Simulation summary

Measurements on CaMg2N2 (P-3m1) find a band gap of 3.2 eV (trigonal P-3m1, powder, 300 K, diffuse reflectance). Calculations on CaMg2N2 in P-3m1 with GGA-PBE yield a calculated band gap of 2.02 eV.
When GaN (P63mc) is measured, the band gap is 3.4 eV (2H). With GW (G0W0@PBE), we obtain for GaN a calculated band gap of 2.62 eV.
With PBE+U, we obtain for FeCrO3 in R32 a magnetic moment of 0.00 μB per atom.
Calculations on LuAl2GaO6 in R3 with LDA yield an electron effective mass of 0.37 electron masses.
Calculations on Ti2VC3 in Immm (under biaxial strain of -1% in the (100) plane) with GFN1-xTB (tight binding) yield a volume of 9.1 Å³ per atom.
With r²SCAN, we obtain for InGa2As3 in P63mc an elastic constant C33 of 148.0 GPa, an elastic constant C44 of 31.34 GPa, a Poisson's ratio (Hill average) of 0.254, a Vickers hardness (empirical estimate) of 5.794 GPa, a longitudinal speed of sound in a polycrystal of 4.652 km/s and a transverse speed of sound in a polycrystal of 2.670 km/s.
With GGA-PBEsol, we obtain for KYHf2O6 in P4/mmm a density of 7.291 g/cm³, a mean distance to the nearest neighbour of 2.178 Å, a lattice constant a of 4.028 Å, a lattice constant c of 8.155 Å and a mean distance from the Y site to its 12 nearest neighbours of 2.706 Å.
Calculations on PbZrO2Se in P4/mmm with GGA-PBEsol yield an electron effective mass of 0.13 electron masses.
Experiment gives unstrained BaTiO3 (P4mm) a smallest direct gap of 3.05 eV (298 K, optical absorption). Calculations on tetragonal perovskite BaTiO3 (at the lattice parameters of PbTiO3) with GW (G0W0@PBE) yield a calculated smallest direct gap of 4.151 eV.
With PET-OMAD-S+D3(BJ) (machine-learned potential), we obtain for SnPtS4 in P-3m1 (remark: doubtful: it relaxed to a cell whose proportions differ from the given one's by over 8%) a volume of 18.3 Å³ per atom.
With r²SCAN, we obtain for Hf2NbTi3C6 in C2/m (under biaxial strain of -3.6% in the (001) plane) a density of states within about 0.4 eV of the Fermi level of 0.183 states/eV per atom, an energy relative to the unstrained cell of 61.03 meV/atom and a mean in-plane stress, positive in tension of -26.18 GPa.
Calculations on Mn2PtGa in Pmmm (ε_[010] = +2%, uniaxial) with GGA-PBEsol yield a longest distance from Mn to its first shell of neighbours of 2.733 Å and a mean transverse strain of -0.668 %.